DFT results

Task: estimate the mBJ result for ordered W0.5Mo0.5SSe (space group Cm, no. 8) (+1.6% uniaxial strain along [010]).
Answer: calculated smallest direct gap 1.409 eV
As measured, W0.5Mo0.5SSe (alloy, P63/mmc) has an optical gap of 1.74 eV (nanostructure, UV-Vis absorbance).